| formula | symmetry | case | theory | remark | result | lab value |
|---|---|---|---|---|---|---|
| FeScO3 | R32 | - | r2SCAN | - | theoretical maximum bandgap in the neighbourhood of the Fermi energy 2.075 eV; theoretical HOMO-LUMO gap 2.075 eV | - |
| Ga3Al3NAs5 | Pmm2 | - | LDA | - | theoretical maximum bandgap in the neighbourhood of the Fermi energy 0.442 eV; theoretical HOMO-LUMO gap 0.442 eV | - |
| indium monosulfide | Pnnm | - | SCAN | - | theoretical maximum bandgap in the neighbourhood of the Fermi energy 1.737 eV; theoretical HOMO-LUMO gap 1.737 eV | band gap = 1.9 eV (single crystal, 300 K, optical measurements) |
| CdInAlO4 | R3m | - | LDA | - | theoretical maximum bandgap in the neighbourhood of the Fermi energy 0.906 eV; theoretical HOMO-LUMO gap 0.906 eV | - |
| HfTi3O8 | Pm | neutral O vacancy (site 2 of 8), 24-atom cell | PBE | - | theoretical maximum bandgap in the neighbourhood of the Fermi energy 2.569 eV; theoretical HOMO-LUMO gap 0.117 eV | - |
| ordered W0.5Mo0.5O3 | P4/nmm | neutral vacant oxygen site (VO) (next to 1 Mo), 32 atoms/cell | HSEsol | doubtful: the moment doesn't fit the electron count, so bands are partly filled on this k-mesh | theoretical maximum bandgap in the neighbourhood of the Fermi energy 1.149 eV; theoretical HOMO-LUMO gap 0.000 eV; net spin magnetic moment per cell 1 μ_B; highest spin magnetic moment among all atomic sites 0.222 μ_B | - |
| ZrSiC2 | R3m | at a (0001) biaxial strain of +3.6%, indices referred to the ordered structure's axes | LDA | - | theoretical maximum bandgap in the neighbourhood of the Fermi energy 1.119 eV; theoretical HOMO-LUMO gap 1.119 eV | - |
| ordered Zr0.75Ti0.25O2 | Fmm2 | nitrogen replacing oxygen (NO) (3-fold site), substitution level 1/16 | PBE | doubtful: it relaxed to a cell whose proportions differ from the given one's by over 8% | theoretical maximum bandgap in the neighbourhood of the Fermi energy 1.400 eV; theoretical HOMO-LUMO gap 1.189 eV | - |